triclinic C$_{8}$H$_{9}$BrN$_{2}$O$_{3}$ (P$\bar{1}$) by HSE06+D3 -> V/N 10.7 Å^3/atom; vs measured: volume 10.96 Å³/atom (298 K, diffraction)
C10H6Tl2F4N4 (C2/m), at 2 GPa by r2SCAN+D3(BJ) -> V/N 11.0 Å^3/atom
FeGeO2 (P4/nmm) by r2SCAN+rVV10 (remark: not the ground state) -> V/N 13.8 Å^3/atom
VMo2 (I4/mmm) by DFT (PBEsol) -> V/N 14.5 Å^3/atom
cinnabar-type HgO, (10$\bar{1}$0) plane strained biaxially by +1.5% by HSE06+D3 -> V/N 17.6 Å^3/atom; vs measured: unstrained HgO (Imm2): volume 16.13 Å³/atom (diffraction)
cubic PbPo (F$\bar{4}$3m) by DFT-LDA -> V/N 48.3 Å^3/atom; vs measured: PbPo (Fm-3m): volume 35.77 Å³/atom (diffraction)
ferruccite (NaBF4) (Cmcm) by DFT (PBEsol) -> V/N 12.0 Å^3/atom; vs measured: volume 12.11 Å³/atom (diffraction)
rhombohedral HgMn$_{3}$S$_{2}$Te$_{2}$ (R3m) by DFT (PBEsol) -> V/N 26.0 Å^3/atom
orthorhombic Cd$_{5}$Ir$_{6}$Al (Immm) by PET-OMat-S (machine-learned potential) -> V/N 16.6 Å^3/atom
CaLiP (P63/mmc) by DFT (PBEsol) -> V/N 18.7 Å^3/atom
tetragonal WRh$_{2}$Al (P4/mmm), (100) plane strained biaxially by -2% by PET-OMat-S (machine-learned potential) -> V/N 13.8 Å^3/atom
CaMgSc8Cd2Zn4 (P2/m) by DFT (PBEsol) -> V/N 20.6 Å^3/atom
triclinic SrC$_{2}$ (P$\bar{1}$) by r2SCAN meta-GGA -> V/N 19.1 Å^3/atom; vs measured: SrC2 (I4/mmm): volume 19.09 Å³/atom (diffraction)
Cs2BaF4 (I4/mmm) by SevenNet-l3i5 (machine-learned potential) -> V/N 28.9 Å^3/atom
trigonal CsNaCd$_{2}$Sb$_{2}$ (P$\bar{3}$m1), ε_[1$\bar{1}$00] = +3%, uniaxial by r2SCAN meta-GGA -> V/N 33.1 Å^3/atom
monoclinic Al$_{2}$TaC$_{2}$ (C2/m), ordered variant in Immm by r2SCAN meta-GGA -> V/N 11.9 Å^3/atom
cubic Cu$_{3}$BiS$_{4}$ (P$\bar{4}$3m) by DFT (PBEsol) -> V/N 19.8 Å^3/atom
monoclinic CH$_{5}$NS$_{2}$ (Pc), 4 GPa by rVV10 -> V/N 10.8 Å^3/atom
orthorhombic Hg$_{2}$SeTe (Pmmn) by r2SCAN meta-GGA -> V/N 26.1 Å^3/atom
monoclinic SnSi$_{4}$O$_{9}$ (C2) by r2SCAN+rVV10 -> V/N 11.0 Å^3/atom
cubic CaSiO$_{3}$ perovskite, ε_[001] = -3%, uniaxial by WC -> V/N 9.0 Å^3/atom; vs measured: unstrained CaSiO3 (P-1): volume 13.26 Å³/atom (diffraction)
trigonal Se (P3121), +1.5% uniaxial strain along [11-20] by rev-vdW-DF2 -> V/N 25.4 Å^3/atom; vs measured: unstrained Se (P3221): volume 27.10 Å³/atom (diffraction)
rhombohedral Nb$_{2}$GaC (R3m) by HSE06 hybrid DFT -> V/N 14.3 Å^3/atom
hexagonal Mn$_{3}$Ge (P6$_{3}$/mmc), 12 GPa by r2SCAN meta-GGA (remark: doubtful) -> V/N 11.4 Å^3/atom
monoclinic Ag$_{3}$Cu$_{5}$ (P2/m), (001) plane strained biaxially by +3% by PET-OMat-S (machine-learned potential) -> V/N 14.3 Å^3/atom
hexagonal BiF$_{3}$ (P6$_{3}$/mmc), 7.5 GPa by DFT (PBEsol) -> V/N 12.2 Å^3/atom; vs measured: BiF3 (Fm-3m) at ambient pressure: volume 12.10 Å³/atom (295 K, diffraction)
rhombohedral HgZn$_{5}$S$_{4}$Te$_{2}$ (R3) by DFT-LDA -> V/N 22.0 Å^3/atom
orthorhombic FePtPdNi (Pmm2), (100) plane strained biaxially by -3.6% by MACE-MPA-0 (machine-learned potential) -> V/N 13.3 Å^3/atom
tetragonal In$_{5}$P$_{2}$As$_{3}$ (I$\bar{4}$m2) by GFN1-xTB (tight binding) -> V/N 27.4 Å^3/atom
W2Pt4Ni3 (C2/m), -2.4% uniaxial strain along [100] by DFT (PBEsol) -> V/N 13.4 Å^3/atom
orthorhombic CaZn (Pnma) by DFT (PBEsol) -> V/N 25.3 Å^3/atom
rhombohedral CrNb$_{2}$AlC$_{3}$ (R3m) by PET-OMat-S (machine-learned potential) -> V/N 11.3 Å^3/atom